Calculated properties

Calculations on InAl4As4Sb (space group R3m) with rev-vdW-DF2 yield a calculated band gap of 0.53 eV.
With r2SCAN meta-GGA, we obtain for In3GaAl2As2Sb4 (space group P1) an onset of strong absorption (10 per μm) of 1.768 eV, a reflectance at 589 nm of 41.38 %, a refractive index at 589 nm of 4.318, an extinction coefficient at 589 nm of 1.088, a refractive index at 193 nm of 0.897 and an extinction coefficient at 193 nm of 2.357.
With OFR2, we obtain for PuTe2 (space group P4/nmm) a net moment of 1.69 μB/atom.
Calculations on a neutral vacant Y site (Va_Y) (site 3 of 3) in Y5SiSe5 (space group P-1) (periodic cell with 33 atoms) with r2SCAN meta-GGA yield a mean outward shift of the defect site's first shell of neighbours of 0.051 Å and a largest shift of a host atom of 0.134 Å.
Calculations on a neutral Nb vacancy in Ca4HfNb3N8 (space group R-3m) (32-atom cell) with r²SCAN+SOC yield a density of states within about 0.4 eV of the Fermi level of 0.183 states/eV per atom.
Calculations on the (010) surface of Mn2Rh3Si (space group Cmmm) (6.3 Å film) with DFT (PBEsol) yield a mean distance to the nearest neighbour of 2.504 Å, a distance between the film's outermost nuclei of 4.404 Å and a shortest distance between two atoms of 2.433 Å.
Calculations on Ba2RuAlO6 (space group R-3m) with r2SCAN meta-GGA (remark: not the ground state) yield a lattice constant a of 5.691 Å and a lattice constant c of 27.97 Å.
With r2SCAN meta-GGA, we obtain for a neutral vacant C site (Va_C) (next to 3 Hf and 3 V) in HfV3Al2C2 (space group P3m1) (periodic cell with 32 atoms) a mean outward shift of the defect site's first shell of neighbours of 0.050 Å and a largest shift of a host atom of 0.072 Å.
Calculations on the (110) surface of CsBiN (space group C2/m) (9.2 Å film) with r2SCAN meta-GGA (remark: doubtful) yield a density of states within about 0.2 eV of the Fermi level of 0.338 states/eV per atom.
Calculations on In2Al3P4Sb (space group R3m) with PET-MAD-S 1.6 (machine-learned potential) yield an elastic constant C44 of 31.12 GPa, a Poisson's ratio (Hill average) of 0.280, a Vickers hardness (empirical estimate) of 5.152 GPa, a longitudinal speed of sound in a polycrystal of 5.415 km/s, a transverse speed of sound in a polycrystal of 2.994 km/s and an elastic Debye temperature of 343.0 K.
Calculations on Si on the Ga site (Si_Ga) in Ti4Ru5Ga (space group P4/mmm) (1 out of 4) with DFT (PBEsol) yield a substitution energy of -0.72 eV.
With r²SCAN+D3(BJ)-ATM, we obtain for a neutral Lu self-interstitial (Lu_i) in LuF3 (space group Pm-3m) (periodic cell with 32 atoms) a calculated widest gap near the Fermi level of 4.540 eV and a calculated gap between filled and empty levels of 0.792 eV.
With DFT (PBEsol), we obtain for the (10-10) surface of Ca6AuSb2 (space group P-62m) (14.2 Å film) (remark: doubtful: the k-mesh, or the interpolation on it, may be too coarse) a density of states within about 0.2 eV of the Fermi level of 0.364 states/eV per atom.
With r²SCAN+D3(BJ)-ATM, we obtain for the GaTaO4 (110) surface (space group I41md) (slab thickness = 11.6 Å) a surface energy of 1.37 J/m2.
Calculations on Hf4ZrSe10 (space group C2/m) with HISS yield a calculated smallest direct gap of 1.853 eV.
With DFT (PBEsol), we obtain for Br substituting for Se in MgAl2Se4 (space group I-42m) (1 in 20) a substitution energy of 1.30 eV.
Calculations on Sc on the Cu site (Sc_Cu) in Ba2CuO3 (space group Immm) (1 out of 5) with PET-OMat-S (machine-learned potential) yield a substitution energy of -4.63 eV.
Calculations on the SrAg2GeS4 (001) surface (space group I222) (slab thickness = 3.8 Å) with HSE06 hybrid DFT yield a mean distance to the nearest neighbour of 2.427 Å, a distance between the film's outermost nuclei of 2.860 Å and a shortest distance between two atoms of 2.276 Å.
With HSE06 hybrid DFT, we obtain for KLi2Sb (space group Pmmn) a volume of 27.5 Å³/atom.
Calculations on a neutral P self-interstitial (P_i) in Ga4Al2P3As3 (space group Pm) (24-atom cell, μi = μi(pure element)) with HSE06 hybrid DFT (remark: doubtful: it includes the strain energy of another functional's geometry) yield a defect formation energy of 3.55 eV.
With r2SCAN meta-GGA, we obtain for the (010) surface of Y3Pt2PdIn2Sn (space group Amm2) (6.6 Å film) a work function of 3.43 eV.
Calculations on the Sr2LuNbO6 (010) surface (space group P21/c) (slab thickness = 8.7 Å) with HISS yield an ionization energy of 7.06 eV.
Calculations on Lu on the Sc site (Lu_Sc) in Sc2Si3 (space group Fdd2) (1 out of 12) with DFT (PBEsol) yield a density of states within about 0.4 eV of the Fermi level of 0.383 states/eV per atom.
Calculations on LaYAgZn (space group F-43m) with r2SCAN meta-GGA yield an energy of formation of -0.30 eV/atom.
With optPBE-vdW, we obtain for a neutral vacant Sc site (Va_Sc) in MgSc2Pt2 (space group P4/mbm) (periodic cell with 30 atoms) a density of states within about 0.4 eV of the Fermi level of 0.695 states/eV per atom.
Calculations on Pb on the Fe site (Pb_Fe) in Cs4KLiFe2F12 (space group R-3m) (1 out of 4) with HSE06 hybrid DFT yield a calculated gap between filled and empty levels of 1.393 eV, a net spin moment of the cell of 16 μB and a largest spin moment on one atom of 4.240 μB.
Calculations on a 2D form of SiBiTe3 with HSE06 hybrid DFT yield an ionization energy of 5.76 eV.
Calculations on a neutral vacant Ag site (Va_Ag) in Sc4Pt2PdAg (space group R-3m) (periodic cell with 32 atoms) with r²SCAN+D3(BJ)-ATM yield a density of states within about 0.4 eV of the Fermi level of 0.646 states/eV per atom.
With HSE06 hybrid DFT, we obtain for Si on the C site (Si_C) in Ti3AlC (space group Cmcm) (1 out of 6) (remark: doubtful: it includes the strain energy of another functional's geometry) a substitution energy of 2.68 eV.
With r2SCAN meta-GGA, we obtain for Ti5GeSi2 (space group Fmmm) a lattice constant a of 9.293 Å, a lattice constant b of 9.294 Å and a lattice constant c of 11.48 Å.
With rVV10, we obtain for 1T-HfTe2 (space group P-3m1) a lattice constant a of 4.011 Å and a lattice constant c of 6.758 Å. When HfTe2 (P-3m1) is measured, a = 3.951, c = 6.659 Å (CdI2 type).
With HSE06 hybrid DFT, we obtain for Ni substituting for Zn (site 1 of 2) in ZnAs2 (space group P21/c) (1 in 8) (remark: doubtful: the moment doesn't fit the electron count, so bands are partly filled on this k-mesh) a calculated widest gap near the Fermi level of 0.372 eV, a calculated gap between filled and empty levels of 0.000 eV, a net spin moment of the cell of 0.750 μB and a largest spin moment on one atom of 0.731 μB. Experimentally, undoped ZnAs2 (monoclinic, P21/c) has a band gap of 1.05 eV (exciton optical spectroscopy).